Computed values

- trigonal Mg3Sb2, -2% uniaxial strain along [11-20]: DFT (PBEsol) (remark: without LO-TO splitting) maximum zone-center phonon frequency (no LO-TO splitting) 248 cm-1
- AlBNP (space group P3m1), -1% uniaxial strain along [11-20]: DFT (PBE) theoretical band gap 1.23 eV
- rocksalt CsF (space group Fm-3m), at 1 GPa: DFT (PBE) orientationally averaged effective hole mass (harmonic average) 1.991 m_0, arithmetic mean of the Voigt and Reuss shear moduli 10.39 GPa, VRH-averaged elastic modulus E 27.51 GPa, single-crystal elastic constant C11 48.06 GPa, single-crystal elastic constant C12 14.94 GPa; vs experiment: CsF (NaCl structure, Fm-3m) at ambient pressure: shear modulus 9.61 GPa (polycrystal, 298 K, Voigt-Reuss-Hill average of single-crystal constants, from single-crystal elastic constants), Young's modulus 25.41 GPa (polycrystal, 298 K, Voigt-Reuss-Hill average of single-crystal constants, from single-crystal elastic constants), C11 44.06 GPa (single crystal, 298 K, adiabatic, ultrasonic); CsF (rocksalt, Fm-3m) at ambient pressure: C12 15.4 GPa
- Li4HCl3 (space group Pm-3m): DFT (PBEsol) vt (polycrystal) 3.667 km/s, elastic-constant Debye temperature TD 490.0 K
- NbWCSi (space group P3m1): DFT (PBEsol) D_calc 10.12 g/cm3, mean NN distance 2.299 Å, unit-cell parameter a 2.972 Å, length of lattice vector c 6.795 Å, mean Nb-site bond distance (CN = 3) 2.263 Å
- LiI (space group Fm-3m): DFT (LDA) arithmetic mean of the Voigt and Reuss shear moduli 17.15 GPa, VRH-averaged elastic modulus E 42.14 GPa, single-crystal elastic constant C11 49.31 GPa, single-crystal elastic constant C12 14.22 GPa, single-crystal elastic constant C44 16.88 GPa, highest phonon frequency at q = 0 for the cell used in the calculation 187.6 cm-1; vs experiment: shear modulus 10.89 GPa (rock salt, single crystal, 295 K, Hill average of single-crystal constants, ultrasonic pulse), Young's modulus 27.45 GPa (NaCl structure, polycrystal, 298 K, Voigt-Reuss-Hill average of single-crystal constants, from single-crystal elastic constants), C11 28.5 GPa (300 K), C12 14 GPa (300 K), C44 13.5 GPa (rock salt, single crystal)
- InB3P4 (space group P-4m2): DFT (PBEsol) volume 14.3 Å³ per atom
- rocksalt ScS, +3% biaxial strain in the (111) plane: DFT (PBEsol) (remark: doubtful) intrinsic resistivity at 300 K 35.2 μΩ·cm; vs experiment: unstrained ScS (Fm-3m): resistivity 20 μΩ cm (300 K)
- CaAlSiH (space group P3m1): revPBE+D3(BJ) (remark: doubtful: the gap is so narrow that the bands may be inverted) effective mass of electrons 0.26 m_0
- beta-Sn (space group I41/amd): PBE+D3(BJ) lowest optical phonon frequency at Γ (imaginary shown as negative) 42.92 cm-1
- KNa3Cl4 (space group Pm-3m): DFT (PBEsol) D_calc 2.115 g/cm3, mean NN distance 2.905 Å, unit-cell parameter a 5.810 Å, average distance from Na to its 6 nearest neighbors 2.905 Å, average distance from K to its 6 nearest neighbors 2.905 Å
- TiKS2 (space group P-3m1): RPBE average DOS within approximately ±0.2 eV of the Fermi level 0.811 states/eV per atom, average band velocity magnitude at EF 2.328 10⁵ m/s
- AlN: TPSS theoretical band gap 4.15 eV; vs experiment: band gap 6.0 eV (hexagonal)
- LaScO3 (space group P-6m2), at 3 GPa: PET-OMAD-S (machine-learned potential) average lattice thermal conductivity at 300 K 8.556 W/m-K, in-plane (⊥ c) lattice thermal conductivity at 300 K 5.771 W/m-K, phonon thermal conductivity along the c-axis at 300 K 14.13 W/m-K, direction-averaged lattice contribution to the thermal conductivity at 300 K with every element isotopically pure 8.559 W/m-K
- TaZrB2 (space group P4/mmm): DFT (PBEsol) B0 215 GPa
- ordered PbS0.5Te0.5 (space group R-3m): DFT (PBEsol) volume 29.3 Å³ per atom
- MoTaCN (space group P3m1): WC theoretical band gap 0.00 eV
- α-Tl: DFT (PBEsol) volume 28.7 Å³ per atom; vs experiment: volume 28.57 Å³/atom (297 K, diffraction)
- L12 In3Y, -3% biaxial strain in the (001) plane: DFT (PBEsol) volume 22.9 Å³ per atom; vs experiment: unstrained In3Y (Pm-3m): volume 24.33 Å³/atom (diffraction)
- hcp Zn (space group P63/mmc), -1.2% biaxial strain in the (0001) plane: DFT (PBEsol) unit-cell parameter a 2.602 Å, length of lattice vector c 4.699 Å, D_calc 7.880 g/cm3, mean NN distance 2.602 Å, shortest Zn–X distance (X in the first shell) 2.602 Å, longest Zn bond length in the first coordination shell 2.789 Å; vs experiment: unstrained Zn (hexagonal, P63/mmc): a = 2.665, c = 4.946 Å, density 7.1 g/cm³
- zinc-blende CdTe (space group F-43m), +1% biaxial strain in the (001) plane: DFT (PBEsol) D_calc 5.790 g/cm3, mean NN distance 2.817 Å, shortest Te–X distance (X in the first shell) 2.817 Å, longest Te bond length in the first coordination shell 2.817 Å, (001) out-of-plane strain -1.363 %; vs experiment: unstrained CdTe (cubic, F-43m): density 5.86 g/cm³
- TiCl2 (space group Fm-3m): DFT (PBEsol) volume 19.1 Å³ per atom
- rhombohedral SnTe: DFT (r2SCAN) volume 32.6 Å³ per atom; vs experiment: SnTe (Fm-3m): volume 31.55 Å³/atom (diffraction)
- alpha-cristobalite SiO2 (space group P41212): BKS (force field) energy difference ΔE with respect to the P3121 phase 56.81 meV atom⁻¹